Simulation summary

titanium dioxide (#154)
functional: DFT-PBE
cell length a: 5.756 angstrom
c lattice constant: 6.324 angstrom
ρ_calc: 2.193 g/cm³
nearest-neighbor distance averaged over all atoms: 1.822 angstrom
shortest Ti–neighbor distance in the first coordination shell: 1.822 angstrom
distance from Ti to its farthest first-shell neighbor: 1.822 angstrom
experiment: TiO2 (rutile, P42/mnm): density = 4.24 g/cm³ (specific gravity of mineral)

ordered PtS₁.₄Se₀.₆ (#156), uniaxial strain ε = +0.8% along [11̄00]
functional: rev-vdW-DF2
cell length a: 3.657 angstrom
c lattice constant: 24.68 angstrom
ρ_calc: 8.390 g/cm³
nearest-neighbor distance averaged over all atoms: 2.442 angstrom
shortest S–neighbor distance in the first coordination shell: 2.416 angstrom
distance from S to its farthest first-shell neighbor: 2.433 angstrom

Al₃As₂In₃Sb₄ (#8), uniaxial strain ε = +2.25% along [001]
functional: DFT-PBE
cell length a: 19.10 angstrom
b: 4.436 angstrom
c lattice constant: 9.109 angstrom
ρ_calc: 4.715 g/cm³
nearest-neighbor distance averaged over all atoms: 2.678 angstrom
shortest Al–neighbor distance in the first coordination shell: 2.606 angstrom

BiCs₂F₆Na (#123)
functional: DFT-PBEsol
cell length a: 4.561 angstrom
c lattice constant: 9.566 angstrom
ρ_calc: 5.104 g/cm³
nearest-neighbor distance averaged over all atoms: 2.391 angstrom

silver orthoborate (#167)
functional: DFT-PBE
cell length a: 9.799 angstrom
ρ_calc: 6.290 g/cm³
nearest-neighbor distance averaged over all atoms: 1.712 angstrom
experiment: a = 9.878, c = 13.512 Å (diffraction)

Ti3TaNb4Ru8 (P4mm), at 16 GPa
functional: DFT (r2SCAN)
cell length a: 3.002 angstrom
c lattice constant: 25.59 angstrom
ρ_calc: 10.84 g/cm³
nearest-neighbor distance averaged over all atoms: 2.627 angstrom
shortest Ru–neighbor distance in the first coordination shell: 2.568 angstrom
change in cell volume: -5.704 %

stumpflite (PtSb)
functional: DFT (r2SCAN)
cell length a: 4.176 angstrom
c lattice constant: 5.532 angstrom
ρ_calc: 12.60 g/cm³
nearest-neighbor distance averaged over all atoms: 2.773 angstrom
shortest Sb–neighbor distance in the first coordination shell: 2.779 angstrom
distance from Sb to its farthest first-shell neighbor: 2.779 angstrom
experiment: a = 4.138, c = 5.471 Å (NiAs type)

AlP2N3 (C2/m), +1% biaxial strain in the (001) plane
functional: rev-vdW-DF2
cell length a: 13.79 angstrom
b: 3.188 angstrom
c lattice constant: 7.934 angstrom
ρ_calc: 2.948 g/cm³
nearest-neighbor distance averaged over all atoms: 1.720 angstrom
shortest N–neighbor distance in the first coordination shell: 1.660 angstrom

copper gallium oxide (#36), (001)-plane biaxial strain: +1%
functional: rev-vdW-DF2
cell length a: 3.233 angstrom
b: 5.917 angstrom
c lattice constant: 9.864 angstrom
ρ_calc: 5.817 g/cm³
nearest-neighbor distance averaged over all atoms: 1.892 angstrom
shortest Ga–neighbor distance in the first coordination shell: 1.840 angstrom
experiment: unstrained CuGaO2 (R-3m): density = 6.034 g/cm³ (X-ray)

ordered Zn₀.₂₅Cd₀.₇₅S (#8), uniaxial strain ε = +2% along [001]
functional: DFT-PBEsol
cell length a: 14.92 angstrom
b: 3.983 angstrom
c lattice constant: 7.130 angstrom
ρ_calc: 4.728 g/cm³
nearest-neighbor distance averaged over all atoms: 2.426 angstrom
shortest S–neighbor distance in the first coordination shell: 2.346 angstrom

ordered Ga₀.₇₅Al₀.₂₅P₀.₇₅As₀.₂₅ (#156)
functional: DFT-PBEsol
cell length a: 3.879 angstrom
c lattice constant: 12.78 angstrom
ρ_calc: 4.029 g/cm³
nearest-neighbor distance averaged over all atoms: 2.372 angstrom

MgCu6Zn (P4/mmm), +0.8% biaxial strain in the (110) plane
functional: DFT (r2SCAN)
cell length a: 3.688 angstrom
c lattice constant: 7.393 angstrom
ρ_calc: 7.777 g/cm³
nearest-neighbor distance averaged over all atoms: 2.573 angstrom
shortest Cu–neighbor distance in the first coordination shell: 2.568 angstrom
distance from Cu to its farthest first-shell neighbor: 2.655 angstrom